First-principles data

SrCaF (P4/nmm) was studied in r2SCAN, where its net spin moment equals 0.00 μ_B/atom. Within strained cells' levels (r2SCAN, without spin-orbit coupling), orthorhombic CsBaBiUO7 (Imma, #74) (temperature: 900, bands: hse06, carriers: electrons, doping: 19) is found to have a deformation potential Ξ of the conduction band of 3.7 eV. Within r2SCAN's bands fitted to HSE06's (with spin-orbit coupling), MgZn3Te4 (I-42m) (temperature: 900, bands: hse06, doping: 19) is found to have an Eg used (HSE06+SOC, < 0 for band overlap) of 2.17 eV. Within r2SCAN+rVV10, rhombohedral Pb4MgS5 (R-3m, #166) is found to have a total (electronic + ionic) dielectric constant of 89.2. Within HSE06, tetragonal CS2 (I-42d, #122) is found to have a volume per atom of 15.5 Å³ per atom. monoclinic Sc10Ti4N15 (C2/m, #12) was studied in r2SCAN, where its calculated density equals 4.40 g/cc, its E_compound − E_competing phases equals 31 meV per atom, its cohesion energy equals 6.53 eV per atom and its N(EF) equals 0.10 per eV per atom. cubic Ba2CdNbO6 (Fm-3m, #225) was studied in r2SCAN, where its volume per atom equals 14.7 Å³ per atom. orthorhombic ZnBe2Te3 (Cmc2_1, #36) was studied in r2SCAN, Reuss's bound at 300 K, where its r2SCAN Reuss-averaged bulk modulus at 300 K equals 53.5 GPa. Within r2SCAN+rVV10, for the best-conducting or the mean polarisation, tetragonal Cu2ZnBeTe4 (I-42m, #121) is found to have an energy of the lowest-lying plasmon mode for the most conducting or the mean polarization of 2.03 eV. orthorhombic Na2PdTeSe(010) surface (Imm2, #44) was studied in r2SCAN+rVV10, where its surface energy per unit area equals 0.44 J m-2. trigonal Rb3Sb2Br9 (P-3c1, #165) was studied in r2SCAN+rVV10, where its volume per atom equals 35.7 Å³ per atom. Experiment gives Rb3Sb2Br9 (P-3m1) a volume of 37.89 Å³/atom (diffraction). Within an optimally tuned hybrid (PBE-based), rhombohedral AgNbO3 (R-3, #148) is found to have a tuned fraction of short-range exact exchange of 41.6 % and a spread of the Wannier function used for tuning of 0.75 Å².